Within MACE-MPA-0 (machine-learned potential), RbKIn2PbSn in Imm2 is found to have a volume of 37.0 Å³/atom.
CsCuTe in P-6m2 was studied in PBEsol (remark: without LO-TO splitting), where its highest zone-center phonon frequency equals 176 cm-1.
CsLuTeSe in R3m was studied in r2SCAN, where its lowest optical phonon at the zone centre (negative if imaginary) equals 52.09 cm⁻¹, its mean electronic relative permittivity equals 5.596, its long-wavelength refractive index (mean over directions) equals 2.365 and its birefringence (extraordinary less ordinary index) equals -0.224.
Within r2SCAN, IrAl in Pm is found to have a density of 12.79 g/cm³, a mean distance to the nearest neighbour of 2.516 Å, a lattice constant a of 6.590 Å, a lattice constant b of 2.857 Å, a lattice constant c of 6.826 Å and a β of the conventional cell of 117.7 °. In the lab, IrAl (Pm-3m) shows a density of 13.709 g/cm³ (X-ray).
Ac4Se3STe2 in Cm was studied in HSE06 (remark: doubtful), where its mean electron effective mass equals 0.41 m_e.
Within HSE06, LiHfIrSn in F-43m is found to have a calculated smallest direct gap of 2.919 eV.
Within vdW-DF2, Au2HgSiS2Se2 in C2 (remark: without LO-TO splitting) is found to have a highest zone-center phonon frequency of 426 cm-1.
Cs4GaBr5 in I4 was studied in r2SCAN, where its volume equals 45.5 Å³/atom.
Within OFR2, MgZn2Al3 in Cmmm is found to have a density of states within about 0.2 eV of the Fermi level of 0.349 states/eV per atom.
Li2TlGaSe4 in I-4 was studied in r2SCAN, where its lattice constant a equals 5.943 Å, its lattice constant c equals 11.47 Å, its density equals 4.950 g/cm³ and its mean distance to the nearest neighbour equals 2.480 Å.
Within HSE06+D3(BJ), Hf4SnS6Se4 in P3m1 is found to have a calculated smallest direct gap of 2.092 eV and a hole mass (harmonic mean over directions) of 0.334 m_e.
Within rVV10, SrLa2O4 in C2/m (remark: doubtful: two programs disagree under rVV10) is found to have a volume of 18.6 Å³/atom.
Ta2WO8 in Cm was studied in r2SCAN0, where its calculated smallest direct gap equals 4.532 eV.
Within r2SCAN, SrZrSi2O7 in C2 is found to have a volume of 12.9 Å³/atom. When SrZrSi2O7 (P21/c) is measured, the volume is 13.28 Å³/atom (295 K, diffraction).
Al3NAs2 in P3m1 was studied in HSE06, where its calculated band gap equals 0.00 eV.
Within HSE06, KSrHgBi in F-43m is found to have a calculated smallest direct gap of 1.066 eV.
Within optB86b-vdW, Au3Zn in P-6m2 is found to have a volume of 16.8 Å³/atom. In the lab, Au3Zn (Cmce) shows a volume of 16.26 Å³/atom (diffraction).
KN3 in R-3m was studied in mBEEF, where its volume equals 20.5 Å³/atom. In the lab, KN3 (I4/mcm) shows a volume of 16.62 Å³/atom (diffraction).
SrCa2Au3 in P4/mmm was studied in PET-OMAD-S (machine-learned potential), where its bulk modulus equals 50 GPa.
Mo3WN4 in P-6m2 (uniaxial strain ∥ [11-20]: -0.8%) was studied in PET-OMat-S (machine-learned potential), where its volume equals 10.2 Å³/atom.
Within PET-MAD-S 1.6 (machine-learned potential), Sn2PbZnSeTe3 in Amm2 is found to have a transverse speed of sound in a polycrystal of 1.431 km/s and an elastic Debye temperature of 149.7 K.
Cu10SnGe in C2/m (at 3 GPa) was studied in BLYP, where its density of states within about 0.4 eV of the Fermi level equals 0.277 states/eV per atom.
Cd2Sn3O8 in C2/m (P = 3 GPa) was studied in vdW-DF2, where its calculated smallest direct gap equals 0.708 eV.
LiZnNO4 in I-4 was studied in MS-PBEl, where its volume equals 10.8 Å³/atom.
La2Cu2In in Immm was studied in vdW-DF3-opt1 (remark: doubtful: it includes the strain energy of another functional's geometry), where its formation energy equals -0.33 eV/atom.
Ca2Zn4AlGa3 in C222 was studied in optB86b-vdW (remark: doubtful: it includes the strain energy of another functional's geometry), where its energy of mixing from CaZn2Al2 and CaZn2Ga2 in the I4/mmm structure equals -0.260 meV/atom.
ZrTiSnSe6 in P3m1 (uniaxial strain ∥ [0001]: +1%) was studied in rVV10, where its density of states within about 0.2 eV of the Fermi level equals 0.153 states/eV per atom, its energy relative to the unstrained cell equals 0.252 meV/atom and its uniaxial stress, positive in tension equals 0.339 GPa.
Within WC, Li2Ga2Se3S in C2 is found to have a formation energy of -0.92 eV/atom.
Within rVV10, InGa3Te10 in Cm (remark: doubtful) is found to have a hole mass (harmonic mean over directions) of 0.430 m_e.
Fe3Co4Ga in P4/mmm was studied in HSE06, where its calculated band gap equals 0.00 eV.
Within vdW-DF-C09, cesium hexafluorotitanate(IV) in P-3m1 is found to have a calculated band gap of 5.00 eV.
Within PBEsol, Ti4Zr4BiSb3 in Amm2 (remark: doubtful: the cell and its end members may not have kept one structure) is found to have an energy of mixing from TiZrBi and TiZrSb in the I4/mmm structure of 3.126 meV/atom.